DFT results

According to vdW-DF3-opt2, Ba4N2HBr (space group R-3m) (+1.5% biaxial strain in the (0001) plane) has a calculated bandgap energy of 1.07 eV. At the DSH level, LiAgPb2I6 (space group No. 146) (P = 2 GPa) shows a calculated bandgap energy of 3.49 eV. According to HSEsol, Ga2B2As3Sb (space group No. 160) (in the Ga2B2P3Sb lattice) has a calculated bandgap energy of 0.80 eV. At the r²SCAN+SOC level, Nb3B4 (space group No. 71) ([010]–[001] shear strain: +1.5%) shows a calculated bandgap energy of 0.00 eV. Experiment gives unstrained Nb3B4 (Immm) a band gap of 0 eV (metallic, no gap). At the Hartree-Fock level, SrBi2SnO6 (space group No. 146) (P = 4 GPa) shows a calculated bandgap energy of 10.67 eV. At the RS-DDH level, wurtzite gallium phosphide (space group No. 186) (P = 1.5 GPa) shows a calculated bandgap energy of 2.14 eV. As measured, GaP (P63mc) has a band gap of 2.19 eV (nanostructure, film, 10 K, photoluminescence excitation). According to HSE06+D3(BJ), HfZrSe3Te (space group P3m1) (-0.75% uniaxial strain along [1-100]) has a calculated bandgap energy of 0.00 eV. According to DFT (PBEsol), K4Pb2Bi3Sb (space group No. 8) has a calculated bandgap energy of 0.00 eV. According to r2SCAN meta-GGA, NbRuAl (space group No. 63) has a calculated bandgap energy of 0.00 eV. At the vdW-DF3-opt1 level, IrPd2Al4 (space group Cmmm) shows a calculated bandgap energy of 0.00 eV. At the HSE06 hybrid DFT level, MgHf4InN2 (space group No. 187) (in the MgTi4InN2 lattice) shows a calculated bandgap energy of 0.00 eV. According to DFT (PBEsol), Ag2Au2SnPbO4 (space group No. 5) ((001) in-plane biaxial strain of -0.5%) has a calculated bandgap energy of 0.39 eV.